DFT results

SrCoO6Br [P312], uniaxial strain ε = +0.5% along [0001] by PBEsol (remark: doubtful) → εs 13.3
Li2BaCaSb2 [P-3m1] by PET-OMAD-S+D3(BJ) (machine-learned potential) → volume 25.3 Å3/atom
HgGa4P4Se [R3m] by PBEsol (remark: doubtful) → average high-frequency dielectric constant 11.37, long-wavelength index of refraction (isotropic average) 3.372
MgCd2WO6 [R3], at p = 5 GPa by r2SCAN → frequency of the lowest Γ-point optical mode (negative values denote imaginary frequencies) 14.55 cm⁻¹, average high-frequency dielectric constant 4.953, long-wavelength index of refraction (isotropic average) 2.225, extraordinary minus ordinary refractive index -0.026
Zn2GaPN4 [I-4] by LDA → enthalpy of formation -0.78 eV atom⁻¹
Nb3S2 [I4/mmm] by r2SCAN+rVV10+SOC → volume 17.3 Å3/atom
ZnCd3P8 [P1] by HSE06 → calculated bandgap 2.00 eV
SrGeF6 [R-3] by PBEsol → εs 5.0
CaNi2GaSi [I4mm] by PBEsol → resistivity–mean free path product in the basal plane 8.451 10⁻¹⁶ Ω m², (ρλ)_c 13.26 10⁻¹⁶ Ω m², Poisson's ratio (Voigt–Reuss–Hill average) 0.318, polycrystalline longitudinal elastic wave velocity vl 5.313 km/s, polycrystalline shear wave velocity 2.747 km/s, Debye temperature ΘD from the average sound velocity 366.3 K
HfTeH2 [R3m] by r2SCAN → electron effective mass m* 0.29 mₑ
LiNbOsSn [F-43m] by HSE06 → volume 15.6 Å3/atom
CaCrBr5Cl [P1] by rVV10 → K0 18 GPa
BeZnSnPbSb4 [I-4] by PBEsol → volume 29.8 Å3/atom
RhAl3 [P63/mmc], at the lattice parameters of CoAl3 by HSE06 → calculated bandgap 0.00 eV
Sc2BiS4 [C2/m] by PBEsol → volume 23.4 Å3/atom
InSn [P4/mmm] by PBEsol → frequency of the lowest Γ-point optical mode (negative values denote imaginary frequencies) 26.19 cm⁻¹
La2Sc2InN5 [R3m] by vdW-DF2 → enthalpy of formation -1.18 eV atom⁻¹
Sc2Au2CuZnAl2 [P-4m2] by PBEsol → ρ(300 K) 20.5 uOhm cm
IrCu [Pm-3m] by PBEsol+DMFT → maximum long-time d-shell magnetic moment in the paramagnetic phase 0.037 μ_B, largest instantaneous d-shell magnetic moment 0.485 μ_B, mass enhancement m*/m 1.011
CaSc2Au3 [P4/mmm] by SevenNet-l3i5 (machine-learned potential) → G_VRH 24.19 GPa, isotropic Young's modulus in the Voigt–Reuss–Hill (VRH) scheme 66.08 GPa, C11 108.8 GPa, C12 69.06 GPa, C13 65.88 GPa, C33 120.7 GPa
RbCdIrH6 [F-43m] by N12 → frequency of the lowest Γ-point optical mode (negative values denote imaginary frequencies) -48.10 cm⁻¹, average high-frequency dielectric constant 5.213, long-wavelength index of refraction (isotropic average) 2.283, extraordinary minus ordinary refractive index 0.000
CaBi2S4 [Cmcm] by PBEsol → Debye temperature ΘD from the average sound velocity 241.4 K
YInSe3 [R3c] by LDA (remark: doubtful: it includes the strain energy of another functional's geometry) → enthalpy of formation -1.12 eV atom⁻¹
SrLi2SiTe4 [I-42m], +0.8% biaxial strain in the (001) plane by PBEsol → frequency of the lowest Γ-point optical mode (negative values denote imaginary frequencies) 47.32 cm⁻¹
ε-TaN [P-62m], at p = 8 GPa by rev-vdW-DF2 → volume 11.0 Å3/atom; vs experiment: TaN (P-62m) at ambient pressure: volume 11.34 Å³/atom (diffraction)
TiW3S6Te2 [P3m1] by r2SCAN+D3(BJ) → frequency of the lowest Γ-point optical mode (negative values denote imaginary frequencies) 15.44 cm⁻¹
BaSrPtBr [P21/m] by MACE-MPA-0 (machine-learned potential) → frequency of the lowest Γ-point optical mode (negative values denote imaginary frequencies) 39.49 cm⁻¹
KBa2SbO [P4/mmm] by mBJ → calculated direct band gap 0.918 eV
Na4Br3I [I-42m] by TASK (remark: doubtful) → directionally averaged hole effective mass (harmonic mean) 3.919 mₑ
InAl2NAs2 [Imm2] by PET-OMat-S (machine-learned potential) (remark: without LO-TO splitting) → highest-frequency Γ mode without LO–TO splitting 697 cm⁻¹
MnNi3S4 [P-43m] by MACE-MPA-0 (machine-learned potential) → frequency of the lowest Γ-point optical mode (negative values denote imaginary frequencies) 78.14 cm⁻¹
SrTaP2O8 [C2/m], +1% biaxial strain parallel to (001) by PET-OMAD-S (machine-learned potential) → frequency of the lowest Γ-point optical mode (negative values denote imaginary frequencies) 55.28 cm⁻¹